DFT-HSE06 run on InGa3As2Sb2 (Cm) (remark: doubtful: it includes the strain energy of another functional's geometry) finished: formation enthalpy = -0.3 eV atom⁻¹
DFT-PBEsol run on L12 UPb3 (remark: not the ground state) finished: electronic DOS in a window of about ±0.4 eV centered on the Fermi energy = 2.034 states/eV per atom, spin polarization ratio near the Fermi energy = 62.97 %, max. atomic spin moment ms = 2.252 μ_B; vs lab value: ordered moment 1.7 μB (for U, roughly)